DFT results

When Sn2S2SeTe (P3m1) (-0.5% uniaxial strain along [1-100]) is calculated with DFT-LDA, the near-Fermi-level density of states (DOS, window half-width ≈ 0.2 eV) is 0.236 states/eV per atom.
When NaCeS2 (R-3m, no. 166) is calculated with DFT-LDA, the largest local spin magnetic moment μ_spin is 0.818 μB.
When Zr2Ta2AgAu (P4mm, no. 99) is calculated with r²SCAN, the mean atomic volume is 19.2 Å³/atom.
When NiPtGe (F-43m, no. 216) is calculated with RPA@r2SCAN, the formation energy per atom is -0.26 eV per atom.
We ran DFT-LDA on Ta3MoGa2C2 (P3m1, no. 156) and found that its near-Fermi-level density of states (DOS, window half-width ≈ 0.2 eV) is 0.424 states/eV per atom.
We ran HSE12 on Pd2CuAl4 (P4/mmm, no. 123) and found that its near-Fermi-level density of states (DOS, window half-width ≈ 0.2 eV) is 0.250 states/eV per atom.
When YSeF (Pnma) is measured, the volume is 21.28 Å³/atom (diffraction). We ran GGA-PBEsol on YSeF (P-6m2, no. 187) and found that its mean atomic volume is 17.7 Å³/atom.
We ran HSE on Mg3Rh2Cu (Cmmm) and found that its bulk modulus B is 106 GPa.
When SrHg (Pm-3m, no. 221) is calculated with GGA-PBEsol, the elastic stiffness coefficient c44 is 21.84 GPa, the polycrystalline Poisson's ratio ν (Hill average) is 0.256, the polycrystalline longitudinal sound velocity is 2.752 km s⁻¹, the polycrystalline shear wave velocity is 1.575 km s⁻¹ and the elastic Debye temperature θ_D is 167.4 K.
When CuAlS2 (P3m1, no. 156) is calculated with GGA-PBEsol, the formation energy per atom is -0.75 eV per atom.
When Cd2OTe (I-42d, no. 122) (under biaxial strain of +3% in the (001) plane, other dimensions fixed) is calculated with GGA-PBEsol, the near-Fermi-level density of states (DOS, window half-width ≈ 0.2 eV) is 0.161 states/eV per atom, the energy relative to the unstrained structure is 16.54 meV per atom and the mean in-plane normal stress in the tension-positive convention is 3.561 GPa.
We ran optB86b-vdW on Y4As3N (Pm-3m, no. 221) and found that its formation energy per atom is -1.40 eV per atom.
In experiments on Fe3Ga (Fm-3m), the ordered moment is 1.7 μB (for Fe). We ran DFT-LDA on L12 Fe3Ga and found that its near-Fermi-level density of states (DOS, window half-width ≈ 0.2 eV) is 0.657 states/eV per atom, its mean Fermi velocity ⟨v_F⟩ is 2.608 10⁵ m/s, its spin polarization ratio near the Fermi energy is 7.69 % and its largest local spin magnetic moment μ_spin is 2.243 μB.
When Mg2Hg2SeS3 (Pm, no. 6) is calculated with PET-OMAD-S (machine-learned potential), the bulk modulus B is 54 GPa.
We ran r²SCAN on Sc3RhNi2 (P4/mmm, no. 123) (remark: without LO-TO splitting) and found that its highest phonon wavenumber at q = 0 (without LO–TO splitting) is 290 cm⁻¹.
We ran HSE on GaAl3N3As (Amm2, no. 38) (using the GaAl3N3P cell parameters) and found that its calculated energy gap is 0.00 eV.
We ran GGA-PBEsol on InAl3Sb4 (R3m, no. 160) and found that its lowest ω_opt(Γ) (< 0 if imaginary) is 31.99 cm⁻¹, its average κ_L at 300 K is 13.66 W/m-K, its lattice thermal conductivity κ_⊥ (normal to c) at 300 K is 15.96 W/m-K and its directionally averaged lattice thermal conductivity at 300 K without isotope scattering is 13.82 W/m-K.
We ran r²SCAN on PdNiAuIn (Pmmm) (-1% biaxial strain in the (001) plane) and found that its lowest ω_opt(Γ) (< 0 if imaginary) is 86.56 cm⁻¹.
We ran HSE on SrCaHf2N4 (P4mm, no. 99) ((001)-plane biaxial strain: -0.8%) and found that its calculated lowest direct bandgap is 2.745 eV.
We ran HISS on AuZn2Al6 (P-62m, no. 189) (using the NiZn2Al6 cell parameters) and found that its near-Fermi-level density of states (DOS, window half-width ≈ 0.2 eV) is 0.211 states/eV per atom.
We ran HISS+SOC on TaPt2SSe5 (P3m1, no. 156) and found that its calculated energy gap is 0.00 eV.
When Sr2Ag (I4/mmm, no. 139) is calculated with GGA-PBEsol, the mean Fermi velocity ⟨v_F⟩ is 4.035 10⁵ m/s, the Drude ħω_p (rms average over x, y and z) is 4.044 eV, the basal-plane Drude plasma energy ħω_p is 3.921 eV, the Drude plasma energy ħω_p along the c axis is 4.280 eV, the directionally averaged resistivity–mean free path product is 16.29 10⁻¹⁶ Ω m² and the basal-plane ρλ is 16.36 10⁻¹⁶ Ω m².
When NaGeSb (P63mc, no. 186) (under biaxial strain of +2% in the (0001) plane, other dimensions fixed) is calculated with r²SCAN, the lowest ω_opt(Γ) (< 0 if imaginary) is 31.06 cm⁻¹.
When MgZr (P-3m1, no. 164) is calculated with r²SCAN, the bulk resistivity at room temperature is 48.4 μΩ·cm.
When CoB (P63/mmc, no. 194) is calculated with revTPSS, the near-Fermi-level density of states (DOS, window half-width ≈ 0.2 eV) is 0.203 states/eV per atom and the mean Fermi velocity ⟨v_F⟩ is 4.993 10⁵ m/s.
Measurements on NaNO2 (ferroelectric, Imm2) at ambient pressure find a highest zone-centre phonon of 1320 cm⁻¹ (298 K, A1 internal mode nu1, only TO modes listed). We ran PBEsol+D3 on NaNO2 (Imm2, no. 44) (at a pressure of 10 GPa) (remark: without LO-TO splitting) and found that its highest phonon wavenumber at q = 0 (without LO–TO splitting) is 1362 cm⁻¹.
We ran optB86b-vdW on PdAu7 (Fm-3m, no. 225) and found that its formation energy per atom is -0.04 eV per atom.
We ran GGA-PBEsol on CaAuSi (P-6m2, no. 187) (remark: doubtful: it relaxed to a cell whose proportions differ from the given one's by over 8%) and found that its formation energy per atom is -0.69 eV per atom.
We ran PET-OMat-S (machine-learned potential) on ScZnInO4 (Imma, no. 74) and found that its VRH shear modulus G is 63.44 GPa, its modulus of elasticity (Hill average) is 165.3 GPa, its polycrystalline Poisson's ratio ν (Hill average) is 0.303, its polycrystalline longitudinal sound velocity is 6.458 km s⁻¹, its polycrystalline shear wave velocity is 3.433 km s⁻¹ and its elastic Debye temperature θ_D is 489.0 K.
When LaAuAlSi2 (I4mm, no. 107) is calculated with GGA-PBEsol (remark: without LO-TO splitting), the highest phonon wavenumber at q = 0 (without LO–TO splitting) is 358 cm⁻¹.
We ran r2SCAN+D3(BJ) on Ba4MgS5 (R-3m, no. 166) and found that its electron effective mass m* is 0.48 m_e.
In experiments on unstrained FeGe (hexagonal, P6/mmm), the ordered moment is 1.7 μB (for Fe, neutron diffraction). We ran PBEsol+SOC on hexagonal FeGe (-2.4% uniaxial strain parallel to [1-100]) and found that its near-Fermi-level density of states (DOS, window half-width ≈ 0.2 eV) is 0.811 states/eV per atom, its largest local spin magnetic moment μ_spin is 1.577 μB and its max. abs. orbital moment on a single atom is 0.047 μB.